compound & symmetry & system & theory & remark & atomic volume [Å³/atom] & experiment \\
\hline
C8H7Cl4N2O2 & P2_1/m, No. 11 & at 3 GPa & rVV10 & - & 10 & C8H7Cl4N2O2 (P21/m) at ambient pressure: volume = 11.99 Å³/atom (100 K, diffraction) \\
Al2SnS & I-42d, No. 122 & - & WC & - & 25 & - \\
Ta3WB3 & R3m, No. 160 & - & DFT-r2SCAN & - & 13 & - \\
TcAgF6 & R-3, No. 148 & - & WC & - & 14 & - \\
Co4Ga & I4/m, No. 87 & -2.4% biaxial strain in the (001) plane & DFT-r2SCAN & doubtful & 11 & - \\
Li8AgAuBr6 & Immm & - & DFT-HSE06 & - & 21 & - \\
Sn2Hg3Se2Te3 & C2/m, No. 12 & - & DFT-r2SCAN & - & 28 & - \\
CuInTe2 & I-42d & -2.25% uniaxial strain along [001] & DFT-r2SCAN & - & 30 & unstrained CuInTe2 (I-42d): volume = 29.33 Å³/atom (diffraction) \\
Rh & - & -2% biaxial strain in the (110) plane & AM05 & - & 13 & unstrained Rh (Fm-3m): volume = 13.75 Å³/atom (diffraction) \\
AgCuZnGeTe4 & I-4, No. 82 & -2% biaxial strain in the (001) plane & DFT-PBEsol & - & 28 & - \\
ScPt6Ag & P4/mmm, No. 123 & -0.8% biaxial strain in the (001) plane & r²SCAN+SOC & - & 16 & - \\
RbLiAg2Te2 & P-3m1, No. 164 & - & PET-MAD-S 1.6 (machine-learned potential) & - & 28 & - \\
FeRh2S4 & P-1, No. 2 & +1% uniaxial strain along [001] & PET-OMat-S (machine-learned potential) & - & 16 & - \\
LiH3N3C3Se3Cl & R3m, No. 160 & at 2 GPa & r²SCAN+D3(BJ) & - & 16 & - \\
LuHI2 & P6_3/mmc, No. 194 & -0.8% uniaxial strain along [11-20] & PET-MAD-S 1.6+D3(BJ) (machine-learned potential) & - & 25 & - \\
PdAu2F5 & C2/m, No. 12 & -1% uniaxial strain along [100] & r²SCAN+D3(BJ) & - & 15 & - \\
Ge3SeTe2 & Pmmn, No. 59 & +2% biaxial strain in the (100) plane & MACE-MPA-0 (machine-learned potential) & - & 27 & - \\
RuSe2 & P4_2/mnm, No. 136 & - & LAK & - & 21 & RuSe2 (Pa-3): volume = 17.42 Å³/atom (diffraction) \\
TiGa2 & Cmmm, No. 65 & +2.4% uniaxial strain along [010] & DFT-PBEsol & - & 15 & - \\
AgCu2O4 & P-1 & P-1 order with 50% unlike pairs & DFT-PBEsol & - & 12 & - \\
KAgCl3 & R-3c, No. 167 & +0.8% biaxial strain in the (0001) plane & PET-OMat-S (machine-learned potential) & - & 27 & - \\
Sb4O2S2TeSe & P1, No. 1 & - & HSE06+D3 & - & 24 & - \\
Sc3GeN2 & P6_3/mmc, No. 194 & at 1.5 GPa & DFT-r2SCAN & - & 14 & - \\
Sn2GeC & I-42d, No. 122 & - & DFT-r2SCAN & - & 22 & - \\